Simulation summary

r2SCAN+rVV10 gives K₂(BF₄)F₂ [Cm, #8] (remark: the magnetic order is undecided) a largest site-resolved magnetic moment of 0.48 μ_B, a magnetization of 0.00 T and a magnetic energy difference ΔE = E_other − EFM (lowest-energy other order) of 0.0 meV per magnetic atom.
the study of doping limits (r2SCAN+rVV10, against HSE06's band edges) predicts that Cu₂MgSnTe₄ [I4̄2m, #121] has an EC − EF at the n-type doping limit of 0.50 eV, an EF − EV at the p-type doping limit of -0.02 eV and a higher of the two doping limits, each measured into the gap from its band edge of 0.50 eV.
r2SCANh predicts that BiRhTe [P2₁3, #198] has an E_f of -0.50 eV atom⁻¹.
r²SCAN predicts that BaCaO2 [I41/amd] has a volumetric mass density of 4.93 g/cm³, an energy above the convex hull of competing phases of 117 meV atom⁻¹ and a cohesive energy per atom of 5.32 eV atom⁻¹.
r²SCAN predicts that PtAuGa₂ [P3̄m1, #164] has a mean atomic volume of 17.9 Å³/atom.
HSE06 gives Zr₃O₄Te₂ [I4/mmm, #139] a computed direct band gap of 1.85 eV.
r2SCAN+U+rVV10 predicts that Cu₂CoO₄ [Fd3̄m, #227] has a mean atomic volume of 10.0 Å³/atom.
r²SCAN predicts that the (111̄) surface plane of K₆Si₂O₇ [P2₁/c, #14] has a surface energy of 0.50 J/m^2.
the study of a defect (r2SCAN+rVV10, against HSE06's band edges) gives interstitial oxygen in CsK₂Au₃Sb₂ [R3̄m, #166] a formation energy of the defect with the Fermi level at mid-gap, under growth conditions that favour it of 0.90 eV and an interstitial formation energy at mid-gap (elemental reference) of -1.79 eV.
r²SCAN gives PdIn3 [Cmcm] a mean atomic volume of 21.7 Å³/atom.
r2SCAN+U+rVV10 predicts that Magnéli phase V₆O₁₁ has a modulus of elasticity in shear of 98 GPa and a modulus of elasticity of 254 GPa.
r²SCAN gives Nb36PtGa17C18 [P-6m2] a volumetric mass density of 7.87 g/cm³, an energy above the convex hull of competing phases of 10 meV atom⁻¹, a cohesive energy per atom of 6.47 eV atom⁻¹ and a DOS at the Fermi level of 0.42 per eV per atom.
r2SCAN+rVV10 gives Cd₄ZnTe₅ [R3m, #160] a flatness of the minimum-surface-energy crystal shape of 1, a mean surface energy of the equilibrium morphology of 0.37 J/m^2 and an ECS sphericity of 0.905.
r2SCAN+rVV10 predicts that Ca₃In₂Cl₈ [C2/m, #12] has an E_f of -2.20 eV atom⁻¹.
r2SCAN+rVV10 gives Mg₂Cd₃Se₅ [Cmc2₁, #36] a modulus of elasticity in shear of 15 GPa and a modulus of elasticity of 41 GPa.
r²SCAN gives YPdSb [P4/nmm, #129] a mean atomic volume of 22.7 Å³/atom.
HSE06 predicts that KPO₂NH [R3̄, #148] has a computed E_gap of 7.14 eV.
RPBE predicts that the (100) surface plane of Ca₂MgPd₂ [Immm, #71] (slab: large) has a DFT (RPBE) adsorption energy for O* of -1.90 eV.
r²SCAN gives Bi2WO6 [Aea2] a volumetric mass density of 9.23 g/cm³, an energy above the convex hull of competing phases of -44 meV atom⁻¹ and a cohesive energy per atom of 5.13 eV atom⁻¹. Experiment gives Bi2WO6 (Pca21) a density of 9.5 g/cm³.
r²SCAN gives MgIn₂ [I4/mmm, #139] an E_f of -0.07 eV atom⁻¹.
r²SCAN predicts that MgAlSi [Pnma, #62] has a total magnetic moment per atom of 0.00 μB per atom.
r²SCAN gives the (010) surface plane of Gd₄Mo₄O₁₁ [Pbam, #55] a surface energy of 1.47 J/m^2.
r²SCAN gives Zr2CuAl5 [Pbam] an elongation ratio of the Wulff shape of 1, a flatness of the minimum-surface-energy crystal shape of 1.01, a fractional area of the dominant set of symmetry-equivalent faces on the Wulff polyhedron of 23 %, a mean surface energy of the equilibrium morphology of 1.82 J/m^2, a formation energy at a particle size of 5 nm of -0.291 eV atom⁻¹ and an ECS sphericity of 0.95.
r²SCAN gives the (11-24) surface of YNiPb [P63mc] (no spin) a surface energy of 1.08 J/m^2.
r²SCAN predicts that Ca₂BiO₂(AsO₄) [Cmc2₁, #36] has a mean atomic volume of 14.7 Å³/atom. When Ca2BiO2(AsO4) (Cmc21) is measured, the volume is 14.75 Å³/atom (diffraction).
r2SCAN+rVV10 gives MgHgTe₂ [R3m, #160] a mean atomic volume of 34.0 Å³/atom.
r²SCAN gives the (010) surface plane of LiFe₆Ga₆ [Immm, #71] a surface energy of 1.63 J/m^2.
r2SCAN+rVV10 gives rhombohedral GeSe an E_f of -0.19 eV atom⁻¹. In experiments on GeSe (Pnma), the formation enthalpy is -50.3 kJ/mol, or -0.261 eV/atom (298.15 K, fluorine combustion calorimetry).
r²SCAN gives the (103) surface plane of HfTa₂C₂ [Immm, #71] (remark: on (103), with the saddle 0.42 eV below the gas) an activation barrier Ea for dissociative adsorption of H₂O(g) calculated with the r2SCAN functional of 0.00 eV.
r²SCAN predicts that the (121) surface plane of CaNbO₃ [Pnma, #62] has a work function Φ of 2.97 eV.
r²SCAN gives the (001) surface of TiVIr2 [Cmcm] a surface energy of 2.83 J/m^2.
HSE06 gives BaZn₇O₈ [P3m1, #156] an E_f of -1.58 eV atom⁻¹.